Calculated properties

rhombohedral NaCd4P3 in R-3m, No. 166, (11-20) surface, film thickness 8.6 Å by r2SCAN -> surface energy 0.61 J m-2
tetragonal Y2PdIn8 in P4/mmm, No. 123, silver dopant on an indium site (site 1 of 3), 1 of 24 replaced by PBEsol -> average DOS within approximately ±0.4 eV of the Fermi level 0.363 states/eV per atom
monoclinic Ag2GeS3 in P21/c, No. 14 by r2SCAN -> calculated bandgap 1.43 eV; vs experimental value: Ag2GeS3 (Cmc21): optical gap 2.04 eV (extrapolated as for an indirect gap, at an unstated temperature, by diffuse reflectance, on a polycrystalline sample)
tetragonal Ca5Au4In in P4/mmm, No. 123, (101) surface, film thickness 10.5 Å by HSE12s -> calculated bandgap 0.00 eV
monoclinic K6H4ClF in C2/m, No. 12 by HSE06 -> B0 16 GPa
W2SnTe4Se2, sheet by PBEsol (remark: doubtful) -> average DOS within approximately ±0.4 eV of the Fermi level 0.450 states/eV per atom
A15 Ti3Pt, zinc dopant on a titanium site, 1 of 24 replaced by r2SCAN -> cell length a 5.015 Å, avg. dopant–NN distance (14 neighbors) 2.911 Å, relative change in volume per atom -0.445 %
hexagonal Mg6AuBi2 in P-62m, No. 189, (10-10) surface, film thickness 13.2 Å by SCAN+rVV10 (remark: doubtful) -> work function φ 3.77 eV